Simulation summary

tetragonal intermetallic Ca3Ag2Ga (space group P4/mmm); MACE-MPA-0 (machine-learned potential); frequency of the lowest Γ-point optical mode (negative values denote imaginary frequencies): 58.22 cm^-1
cubic silver indium aluminum fluoride (AgIn2AlF6) (space group Fm-3m); r²SCAN; mh* (harmonic average over directions): 1.910 m_e
tetragonal titanium niobium tin arsenide (TiNbSn2As2) (space group P4mm); r²SCAN; ρ: 7.338 g/cm^3; avg. NN distance rNN: 2.685 Å; a-axis lattice constant: 3.833 Å; c-axis length: 8.132 Å; average distance from the Sn site to its 8 nearest neighbors: 2.849 Å
tetragonal barium calcium magnesium oxide (BaCa2MgO) (space group P4/mmm), in the BaSr2MgO lattice; r²SCAN (remark: without LO-TO splitting); highest phonon wavenumber at q = 0 (without LO–TO splitting): 222 cm^-1
hexagonal Ti2SiN (space group P63/mmc); HISS; mean density of states in a window of roughly ±0.2 eV centred on EF: 0.262 states/eV per atom
C54 titanium disilicide, ε_biax = -2.4% in the (001) plane; HSE06; calculated band gap Eg: 0.0 eV [measured: unstrained TiSi2 (face-centred orthorhombic, Fddd): band gap 0 eV (a metal, no gap)]
zinc blende copper monoxide, under uniaxial strain of +2.4% in the [110] direction; LDA; volume per atom: 11 A^3/atom [measured: unstrained CuO (C2/c): volume 10.13 Å³/atom (diffraction)]
In5SnSb3Te (space group P1), -3.6% uniaxial strain along [010]; PET-OMat-S (machine-learned potential); elastic strain energy: 6.403 meV per atom; σ_uniaxial (tensile > 0): -1.589 GPa
tetragonal intermetallic Ta2RhPd (space group P4/mmm); LDA; mean density of states in a window of roughly ±0.2 eV centred on EF: 0.753 states/eV per atom; ⟨vF⟩: 5.057 10⁵ m/s
tetragonal YCu2GeSi (space group I4mm); HSE06; elastic tensor component C33: 185.6 GPa; elastic tensor component C44: 86.77 GPa; Poisson's ratio (Hill): 0.251; longitudinal wave velocity of the polycrystalline aggregate: 5.521 km s⁻¹; polycrystalline shear wave velocity: 3.182 km s⁻¹; θD^el: 414.9 K
rhombohedral HfSeH2 (space group R3m), ε_biax = -2.25% in the (0001) plane; HSE06; calculated direct gap Eg,dir: 1.265 eV; elastic strain energy: 11.98 meV per atom; mean in-plane normal stress in the tension-positive convention: -7.470 GPa
hexagonal RbBrF2 (space group P63/mmc), ε_biax = -1% in the (0001) plane; HSE06; perpendicular strain ε⊥ along the (0001) normal: 0.973 %